First-principles data

wurtzite MgTe, ε_biax = -2.4% in the (0001) plane by HSEsol -> calculated smallest direct gap 3.144 eV [measured: unstrained MgTe (β, wurtzite, P63mc): band gap 3.49 eV (direct)]
Sn7ZnO8 (space group Pmm2) by PBE+D3(BJ) -> calculated smallest direct gap 1.396 eV
SiWO5 (space group I4mm) by PBE -> calculated smallest direct gap 1.765 eV
Ga6P3As2Sb (space group P1) by HSE06 -> calculated smallest direct gap 1.283 eV
InGaP2 (space group Cm), +1.5% uniaxial strain parallel to [100] by PBE0@PBE -> calculated smallest direct gap 2.058 eV [measured: unstrained InGaP2 (alloy, F-43m): band gap 1.9 eV (295 K)]
α-Sn2P2O7 by mBJ -> calculated smallest direct gap 4.307 eV
hexagonal GeSb4Te7, ε_biax = -1.2% in the (0001) plane by rVV10 -> calculated smallest direct gap 0.188 eV
Hf2SSe3 (space group P-3m1), P-3m1 atomic arrangement with 25% mixed pairs by LDA -> calculated smallest direct gap 1.144 eV [measured: Hf2SSe3 (alloy, P-3m1): band gap 1.35 eV (300 K, optical absorption edge)]
Ge2BiSbTe5 (space group Cm) by r2SCAN -> calculated smallest direct gap 0.330 eV
WTe2, nanosheet, in-plane uniaxial ε = +1.6%, ⊥ shortest lattice translation by HSE06@PBE -> calculated smallest direct gap 1.568 eV
Li2TaNbS6 (space group Pmc2_1) by rev-vdW-DF2 -> calculated smallest direct gap 0.470 eV
BiGaAl2Sb4 (space group P-4m2) by HSE06 -> calculated smallest direct gap 0.792 eV
WMoSeTe2S (space group P3m1), +0.5% biaxial strain in the (0001) plane by HSE06 -> calculated smallest direct gap 1.181 eV
Cd2HgF6 (space group P-3m1), +3% biaxial strain in the (0001) plane by HSE06@PBE -> calculated smallest direct gap 4.023 eV
SnO2 (space group I4_1/amd), at the lattice parameters of TiO2 by PBE0+D3(BJ)-ATM -> calculated smallest direct gap 6.873 eV [measured: unstrained SnO2 (tetragonal, P42/mnm): band gap 3.6 eV]
GaAl2BSb4 (space group Pmm2) by LDA -> calculated smallest direct gap 0.261 eV
Al2AsSb (space group R3m) by HSE06@PBE -> calculated smallest direct gap 0.981 eV
AlB3As4 (space group Pmm2) by PBE+D4 -> calculated smallest direct gap 0.592 eV
Al2InGaSe6 (space group R3) by LDA -> calculated smallest direct gap 0.400 eV
Sn2HfSiO8 (space group C2), at the lattice parameters of Sn2GeSiO8 by HSE06@PBE -> calculated smallest direct gap 4.742 eV
GeSe2O6 (space group P2_1/c) by PBE0+D3(BJ)-ATM -> calculated smallest direct gap 5.780 eV [measured: band gap 5.27 eV (powder, optical diffuse reflectance)]
graphane (CH) (space group P-3m1) by HSE06@PBE -> calculated smallest direct gap 4.858 eV
In3Ga2AlP6 (space group P3m1) by HSE06 -> calculated smallest direct gap 1.575 eV
MoSSe, nanosheet by LDA -> calculated smallest direct gap 1.703 eV